## calcium carbide-I (#139)
PBEsol results
atomic volume: 15.4 Å³ per atom
experimental value: CaC2 (P-1): volume 16.32 Å³/atom (diffraction)